| Compound | Space group | Method | Remark | Calculated band gap E_g [eV] | measured |
|---|---|---|---|---|---|
| CuHoBaTe3 | Cmcm, #63 | HSE | 4f levels left out | 1.1 | - |
| Na2ZrSeS2 | C2/m | HSE | - | 2.5 | - |
| CuCdAsO5H | Pnma, #62 | HSE | - | 3.4 | - |
| BiCaNa | P-62m, #189 | HSE | - | 0.7 | - |
| IrBa2O4 | I4/mmm, #139 | HSE | - | 0.0 | IrBa2O4 (I4/mmm): band gap = 0.11 eV (film, 295 K, optical absorption edge) |
| NbHfTe4 | P2/m, #10 | HSE | - | 0.0 | - |
| GdOBr | P4/nmm, #129 | HSE | - | 5.6 | - |
| Al2HgTe4 | I-4, #82 | GW (G0W0 from r2SCAN) | - | 2.3 | - |
| Cs2Sb2B2O7 | P-3m1, #164 | r²SCAN | - | 3.5 | - |
| V2LaRb3O8 | P2_1/m, #11 | HSE | - | 5.3 | - |
| AlCaSr | Cmcm, #63 | r²SCAN | - | 0.0 | - |
| U3SrBa2N8 | R3m, #160 | HSE | - | 2.3 | - |
| NpCl4 | C2/m, #12 | r2SCAN+rVV10 | - | 1.2 | - |
| BiNiRhO6 | P42nm | r2SCAN+U | - | 0.4 | - |
| Np3ThNa4S8 | R-3m, #166 | HSE | - | 0.0 | - |
| GaSbS3 | P21/c | HSE | - | 2.7 | - |
| PtPdGe | P6_3mc, #186 | HSE | - | 0.0 | - |
| AuLaSbS | R-3m, #166 | HSE | - | 0.0 | - |
| Au2Na2P2S6 | C2, #5 | HSE | - | 2.7 | - |
| LaNiCuP2 | I-4m2 | HSE | - | 0.0 | - |
| NiCoNb4 | P4/mcc, #124 | r²SCAN | - | 0.0 | - |
| UCuFrTe3 | Cmcm, #63 | HSE | - | 1.6 | - |
| KGaThCl6 | P-31c | HSE | - | 4.6 | - |
| Ga2Zn9Ba3 | Immm, #71 | r²SCAN | - | 0.0 | - |
| Li3Fr2Br5 | C2/m, #12 | HSE | - | 5.3 | - |
| ZrKFr2OF5 | I4mm, #107 | r²SCAN | - | 5.4 | - |
| ordered CoAs0.5P0.5 | Pmn2_1, #31 | HSE | - | 0.0 | - |
| Ag2AlSnTe4 | I-4 | HSE | - | 0.0 | - |
| RhMgGd2O6 | P2_1/c, #14 | HSE | - | 1.4 | - |
| CaAu2Zn2Ga2 | R-3m | r²SCAN | - | 0.0 | - |
| K3Fe5P6O24 | C2/c, #15 | HSE | - | 3.4 | - |
| LaPd4Sb | Cmmm | HSE | - | 0.0 | - |